Q: What does a Pourbaix diagram (r2SCAN, with tabulated energies of ions and oxides) give for tetragonal GaHf<sub>2</sub>NbOs<sub>4</sub> [P4/mmm] (pH: 1)?
A: The aqueous decomposition free energy ΔG<sub>pbx</sub> at 0.3 V and pH 1 is 2.30 eV/atom, the dissolved plus gaseous atom fraction on an O- and H-free basis (pH = 1, E = 0.3 V) is 12 % and the volume of O-bearing solid corrosion products normalized to the volume of material consumed (pH 1, 0.3 V) is 0.9.